Simulation summary

[optB86b-vdW] Cu2CdI4 [I222], (001) face: γ_surf = 0.12 J/m²
[r²SCAN] ThAu4Pb [F-43m]: calculated VBM–CBM gap = 0.00 eV
[PBE] CaCo2Si2 [I4/mmm]: E_f = -0.62 eV/atom
[PET-MAD corrected by r²SCAN, by classical dynamics] RbLuBeF6 [P2_1/m] (remark: an upper limit): log₁₀ F tracer diffusivity (or upper bound) in the defect-free crystal at 800 K from MD with a DFT-corrected potential = -8.29 cm²/s, log₁₀ σ_F (ionic, 800 K, perfect crystal, value or upper limit) = -3.25 log₁₀ of S/cm
[r²SCAN] Ir2Si [Pnma], (112) face: γ_surf = 2.23 J/m²
[r²SCAN+rVV10] B6P [R-3m]: E_f = -0.33 eV/atom; vs lab value: formation enthalpy -129.7 kJ/mol (298 K, from white phosphorus; uncertainty up to 25 kcal/mol; assumed Debye temperature used, vapour equilibrium)
[optB86b-vdW] LiCl [P4/nmm]: E_f = -1.96 eV/atom; vs lab value: LiCl (Fm-3m): formation enthalpy -408.5 kJ/mol (compiled standard enthalpy)
[VASP (PBE, half hole)] NC–Si(NH)–O–Si(NH)–H dimers at −1% strain: N 1s core-level shift = -0.53 eV, Si 2p CLS (left atom) = 1.53 eV, Si 2p core-level shift of the right atom = 1.36 eV